DFT results

## ScAlO3 perovskite [Pnma]
hybrid DFT (HSE06) results
remark: without LO-TO splitting
highest phonon wavenumber at q = 0 (without LO–TO splitting): 731 cm⁻¹

## triclinic Mg5PtV12O36 [P-1]
DFT (r2SCAN) results
remark: without LO-TO splitting
highest phonon wavenumber at q = 0 (without LO–TO splitting): 988 cm⁻¹

## tetragonal Zr3GeO8 [I-42m]
DFT (r2SCAN) results
remark: without LO-TO splitting
highest phonon wavenumber at q = 0 (without LO–TO splitting): 763 cm⁻¹

## cubic Lu2Si2O7 [Fd-3m]
DFT (r2SCAN) results
remark: without LO-TO splitting
highest phonon wavenumber at q = 0 (without LO–TO splitting): 802 cm⁻¹

## monoclinic Sc2WO6 [P2/c]
DFT (r2SCAN) results
remark: without LO-TO splitting
highest phonon wavenumber at q = 0 (without LO–TO splitting): 859 cm⁻¹

## cubic CeTh7O16 [Fm-3m]
DFT (r2SCAN) results
remark: without LO-TO splitting
highest phonon wavenumber at q = 0 (without LO–TO splitting): 596 cm⁻¹

## triclinic Hf3SnO8 [P-1]
DFT (r2SCAN) results
remark: without LO-TO splitting
highest phonon wavenumber at q = 0 (without LO–TO splitting): 783 cm⁻¹

## monoclinic Y2Te2O7 [P2/c]
DFT (r2SCAN) results
remark: without LO-TO splitting
highest phonon wavenumber at q = 0 (without LO–TO splitting): 792 cm⁻¹

## LaPO4 [P21/c]
hybrid DFT (HSE06) results
remark: without LO-TO splitting
highest phonon wavenumber at q = 0 (without LO–TO splitting): 1104 cm⁻¹
measured: highest zone-centre phonon = 1092 cm⁻¹ (powder, 295 K, infrared absorption)

## orthorhombic PbAl2O4 [Cmcm]
DFT (r2SCAN) results
remark: without LO-TO splitting
highest phonon wavenumber at q = 0 (without LO–TO splitting): 940 cm⁻¹

## ZnSc3Ga5TiO15 [C2/m]
DFT (r2SCAN) results
remark: without LO-TO splitting
highest phonon wavenumber at q = 0 (without LO–TO splitting): 846 cm⁻¹

## pyrochlore Y2Hf2O7 [Fd-3m]
hybrid DFT (HSE06) results
remark: without LO-TO splitting
highest phonon wavenumber at q = 0 (without LO–TO splitting): 806 cm⁻¹

## trigonal Mg3In28CrN32 [P3m1]
DFT (r2SCAN) results
remark: without LO-TO splitting
highest phonon wavenumber at q = 0 (without LO–TO splitting): 809 cm⁻¹

## monoclinic LaTaO4 [P2/c]
hybrid DFT (HSE06) results
remark: without LO-TO splitting
highest phonon wavenumber at q = 0 (without LO–TO splitting): 806 cm⁻¹
measured: LaTaO4 (P21/c): highest zone-centre phonon = 832 cm⁻¹ (polycrystal, 97.5% dense, infrared reflectivity fit)

## orthorhombic ScGa3O6 [Pna2_1]
PBE0 results
remark: without LO-TO splitting
highest phonon wavenumber at q = 0 (without LO–TO splitting): 775 cm⁻¹

## orthorhombic BeSiN2 [Pna2_1]
hybrid DFT (HSE06) results
remark: without LO-TO splitting
highest phonon wavenumber at q = 0 (without LO–TO splitting): 1068 cm⁻¹